DFT results

Al2BP3 (space group P3m1, trigonal) (-1% biaxial strain in the (0001) plane) was studied in DD-PBE0, where its theoretical electronic band gap equals 1.5 eV. Within DD-RSH-CAM, Mg4Zn4S7Se (space group P3m1, trigonal) is found to have a theoretical electronic band gap of 3.9 eV. Au2Cu (space group C2/m, monoclinic) was studied in DFT-PBEsol, where its theoretical electronic band gap equals 0.0 eV. BaAu2Ga2 (space group I4/mmm, tetragonal) (+1.5% uniaxial strain along [001]) was studied in DFT-HSE06, where its theoretical electronic band gap equals 0.0 eV. In2Ga3AlAs6 (space group Pmm2, orthorhombic) was studied in HISS, where its theoretical electronic band gap equals 1.3 eV. As measured, unstrained MgTe (F-43m) has a band gap of 3.6 eV. B3 MgTe (on the lattice of MnTe) was studied in rev-vdW-DF2, where its theoretical electronic band gap equals 2.7 eV. Within DFT-HSE06, ScPd2Mg2 (space group P-3m1, trigonal) is found to have a theoretical electronic band gap of 0.0 eV. Ti2Sn (space group I4/mmm, tetragonal) (+2.4% shear strain between [001] and [100]) was studied in DFT-HSE06, where its theoretical electronic band gap equals 0.0 eV. Within HISS, SrRhNi (space group Imma, orthorhombic) is found to have a theoretical electronic band gap of 0.0 eV. Within LAK, Ti2SeO (space group P-62m, hexagonal) is found to have a theoretical electronic band gap of 0.0 eV. Al5BiAs2Se3 (space group Pmm2, orthorhombic) was studied in DFT-HSE06, where its theoretical electronic band gap equals 1.2 eV. Within DFT-HSE06, In2Al2As3Bi (space group R3m, rhombohedral) is found to have a theoretical electronic band gap of 0.0 eV. Experiment gives HfS2 (1T layered, P-3m1) a band gap of 2.0 eV. HfS2 (space group C2/m, monoclinic) was studied in HSE12, where its theoretical electronic band gap equals 2.2 eV. Within DFT-HSE06, CdBe2STe2 (space group C222) is found to have a theoretical electronic band gap of 0.8 eV. Rb2Na2MgZn3As4 (space group Fmm2, orthorhombic) (at 1.5 GPa) was studied in DSH, where its theoretical electronic band gap equals 1.3 eV. Within DFT (LDA), KVOBr3Cl (space group P1) (+1.5% biaxial strain in the (001) plane, other dimensions held) is found to have a theoretical electronic band gap of 0.7 eV. Within DFT-r2SCAN, Be2Cd2SeTe3 (space group Amm2, orthorhombic) is found to have a theoretical electronic band gap of 1.5 eV. CuHfO3 (space group R3c, rhombohedral) was studied in rev-vdW-DF2, where its theoretical electronic band gap equals 0.0 eV. Cd2ZnSeTe2 (space group C222, orthorhombic) was studied in LAK, where its theoretical electronic band gap equals 0.9 eV. BrCl (space group Cmcm, orthorhombic) (+1% biaxial strain in the (100) plane, other dimensions held) was studied in HSE06+D3, where its theoretical electronic band gap equals 3.2 eV. Experimentally, CdSe (hexagonal, P63mc) at ambient pressure has a band gap of 1.75 eV (293 K). CdSe (space group P2_1/m, monoclinic) (at 1.5 GPa) was studied in DFT-r2SCAN, where its theoretical electronic band gap equals 0.6 eV. Within DFT-HSE06, NaLiSeO4 (space group F-43m, cubic) is found to have a theoretical electronic band gap of 5.2 eV. MgTaN2 (space group R-3m, rhombohedral) was studied in AM05, where its theoretical electronic band gap equals 0.0 eV. Cd4ZnHgSe6 (space group Cm, monoclinic) was studied in HISS+SOC, where its theoretical electronic band gap equals 1.4 eV. Ga2BiSbS4 (space group P2, monoclinic) was studied in HSEsol, where its theoretical electronic band gap equals 0.0 eV. V2CN (space group P3m1, trigonal) (on the lattice of Ta2CN) was studied in AM05, where its theoretical electronic band gap equals 0.0 eV. Within DFT-PBEsol, SrCdSSe (space group R3m, rhombohedral) is found to have a theoretical electronic band gap of 1.7 eV. Fr2LuAgI6 (space group Fm-3m) was studied in B3PW91, where its theoretical electronic band gap equals 3.5 eV. MnOs2Al3 (space group Cmmm) was studied in DFT-HSE06, where its theoretical electronic band gap equals 0.0 eV. Within OFR2, Hf2TaNbC4 (space group P2/m, monoclinic) (on the lattice of Ti2TaNbC4) is found to have a theoretical electronic band gap of 0.0 eV. Within RS-DDH, Ba3Ti2O7 (space group I4/mmm, tetragonal) is found to have a theoretical electronic band gap of 3.7 eV. Ba2ZrGeO6 (space group Fm-3m, cubic) was studied in DFT (LDA), where its theoretical electronic band gap equals 4.0 eV.